PbSe (R3m, #160) | revTPSS | mean atomic volume: 34.7 A^3/atom; vs experiment: PbSe (Fm-3m): volume = 28.71 Å³/atom (diffraction)
δ-TaN (Fm-3m) | HSE06 | mean atomic volume: 10.5 A^3/atom; vs experiment: TaN (P6/mmm): volume = 11.28 Å³/atom (diffraction)
COS (R3m, #160), -1% biaxial strain in the (10-10) plane | LDA | mean atomic volume: 17.6 A^3/atom
Mn2CoIn (F-43m), +2.4% biaxial strain in the (001) plane | PET-OMat-S (machine-learned potential) | mean atomic volume: 14.5 A^3/atom
Zr2S (P63/mmc), at 7.5 GPa | GFN1-xTB (tight binding) | mean atomic volume: 21.6 A^3/atom
MgCd2Zn2O5 (I-4m2, #119), -1.6% biaxial strain in the (001) plane | PBEsol | mean atomic volume: 13.4 A^3/atom
TaP (P-62m, #189) | rev-vdW-DF2 | mean atomic volume: 17.9 A^3/atom
PdSe2 (Pnnm) | optB88-vdW | mean atomic volume: 21.3 A^3/atom; vs experiment: PdSe2 (Pbca): volume = 21.20 Å³/atom (diffraction)
Pt3BiSb2 (Cmcm) | r2SCAN | mean atomic volume: 21.6 A^3/atom
In2Ga3AlAs6 (C222, #21) | PBEsol | mean atomic volume: 24.5 A^3/atom
Pd3Sn (Fm-3m, #225) | PBEsol | mean atomic volume: 15.8 A^3/atom; vs experiment: Pd3Sn (Pm-3m): volume = 15.71 Å³/atom (diffraction)
Cd3PtGa3Ge2 (P-62m), at 9 GPa | PBEsol | mean atomic volume: 17.1 A^3/atom
Pt6Cu8SnPb (P-1, #2), -1.5% biaxial strain in the (001) plane | PBEsol | mean atomic volume: 13.9 A^3/atom
Os3Pd4 (C2/m, #12) | HSE06 | mean atomic volume: 14.3 A^3/atom
C13H6S12 (P-1, #2) | PET-MAD-S 1.6+D3(BJ) (machine-learned potential) (remark: doubtful: it relaxed to a cell whose proportions differ from the given one's by over 8%) | mean atomic volume: 14.7 A^3/atom; vs experiment: volume = 15.35 Å³/atom (150 K, diffraction)
SrCa2YTe4 (P2/m, #10) | MACE-MPA-0 (machine-learned potential) | mean atomic volume: 32.7 A^3/atom
Ru2CuNiAl4 (P4mm, #99) | LDA | mean atomic volume: 12.5 A^3/atom
AgScTe2 (I-42d, #122) | PET-OMat-S (machine-learned potential) | mean atomic volume: 34.6 A^3/atom
ScInPbCl6 (P312, #149), +1.5% uniaxial strain along [0001] | MACE-MPA-0 (machine-learned potential) | mean atomic volume: 34.2 A^3/atom
Nb2Pd3Ag (P4mm, #99) | rMS-RPBEl | mean atomic volume: 16.1 A^3/atom
VSe (P63/mmc, #194), +0.8% uniaxial strain along [1-100] | SevenNet-l3i5 (machine-learned potential) (remark: not the ground state) | mean atomic volume: 17.8 A^3/atom; vs experiment: unstrained VSe (P63/mmc): volume = 16.59 Å³/atom (diffraction)
MgAg2SnTe4 (Aem2, #39) | r2SCAN | mean atomic volume: 33.6 A^3/atom
CdZrO3 (Pnma, #62) | PBEsol | mean atomic volume: 12.5 A^3/atom
C2H4S2 (Pna21, #33), at 1.5 GPa | rVV10 | mean atomic volume: 12.1 A^3/atom